{"compound": "MgSiTe3", "space_group": "R3m", "system": "Bi substituting for Si, 1 in 7", "method": "rVV10", "density of states within about 0.4 eV of the Fermi level [states/eV per atom]": 0.603}
{"compound": "Ge3Si", "space_group": "P3m1", "system": "point defect Sb(Ge) (site 6 of 9), 1 out of 27", "method": "DFT-LDA", "computed gap between filled and empty levels [eV]": 0.000}
{"compound": "GaP", "system": "(110) facet, 7.8 Å thick film", "method": "DFT-LDA", "ionization potential [eV]": 5.46, "measured": "ionisation energy 6.01 eV ((110) face)"}
{"compound": "BaHg", "space_group": "Pm-3m", "system": "(110) facet, 11.6 Å thick film", "method": "PW91", "remark": "doubtful: it includes the strain energy of another functional's geometry", "surface energy [J/m2]": 0.41}
{"compound": "MgZnSe2", "space_group": "P3m1", "method": "GGA-PBEsol", "lowest optical phonon at the zone centre (negative if imaginary) [cm⁻¹]": 50.08, "mean electronic relative permittivity": 5.978}
{"compound": "2H-SnS2", "space_group": "P-3m1", "system": "freestanding sheet, 3-layer-thick film", "method": "PBE+D3", "electron affinity [eV]": 5.38, "measured": "SnS2 (P-3m1): electron affinity 4.2 eV"}
{"compound": "Ti2SiTe6", "space_group": "C2/m", "method": "PET-OMat-S (machine-learned potential)", "shear modulus (Hill average) [GPa]": 11.36, "Young's modulus (Hill average) [GPa]": 28.50}
{"compound": "PtPd5Si3", "space_group": "Amm2", "method": "r²SCAN", "volume [Å³/atom]": 14.2}
{"compound": "NiCu2", "space_group": "Immm", "method": "PET-OMat-S (machine-learned potential)", "volume [Å³/atom]": 11.4}
{"compound": "AlInGa4P3As3", "space_group": "P1", "method": "PET-OMat-S (machine-learned potential)", "volume [Å³/atom]": 23.1}
{"compound": "CrTiHfN3", "space_group": "I4mm", "system": "(110) facet, 8.6 Å thick film", "method": "GGA-PBEsol", "surface energy [J/m2]": 1.33}
{"compound": "Bi3SbS4Br4", "space_group": "Pm", "method": "PET-OMat-S+D3(BJ) (machine-learned potential)", "shear modulus (Hill average) [GPa]": 11.87, "Young's modulus (Hill average) [GPa]": 30.58, "highest zone-centre vibration of the computed cell [cm⁻¹]": 311.3, "energy of mixing from SbSBr and BiSBr in the Pnma structure [meV/atom]": 0.64, "Poisson's ratio (Hill average)": 0.288}